Task: estimate the PBE+D3(BJ) result for WO3 (Cmcm).
Answer: E_f -2.05 eV per atom
In experiments on WO3 (P21/c), the formation enthalpy is -842.9 kJ/mol, or -2.184 eV/atom.

Task: estimate the MACE-MPA-0 (machine-learned potential) result for Sn3S2Se (Immm).
Answer: E_f -0.41 eV per atom

Task: estimate the DFT (PBEsol) result for InAsO4 (Cmmm).
Answer: E_f -1.37 eV per atom
In the lab, InAsO4 (phase not stated) shows a formation enthalpy of -233.8 kcal/mol (298 K).

Q: What does DFT (PBEsol) give for BaSrSnTiO6 (Pmmm)?
A: The E_f is -2.79 eV per atom.

Task: estimate the DFT (PBE) result for In4N3As (Pmm2).
Answer: E_f 0.14 eV per atom

Task: estimate the PBE+U result for Ba3MnSb2O9 (C2/c).
Answer: E_f -2.58 eV per atom

Q: What does DFT (PBEsol) give for HfZr2TaO8 (P-4m2)?
A: The E_f is -3.28 eV per atom.

Q: What does DFT (PBEsol) give for Na2OsBr6 (Fm-3m)?
A: The E_f is -0.83 eV per atom.

Task: estimate the DFT-LDA result for Hf2Zr2SnS10 (P-3m1) (remark: doubtful: it includes the strain energy of another functional's geometry).
Answer: E_f -1.45 eV per atom

Task: estimate the SevenNet-l3i5 (machine-learned potential) result for MgZnSn2O6 (R3).
Answer: E_f -1.80 eV per atom

Q: What does DFT (PBE) give for SnSiGe2 (R3m)?
A: The E_f is 0.09 eV per atom.

Task: estimate the PET-OMat-S (machine-learned potential) result for BaSrIn4As4 (P-3m1).
Answer: E_f -0.61 eV per atom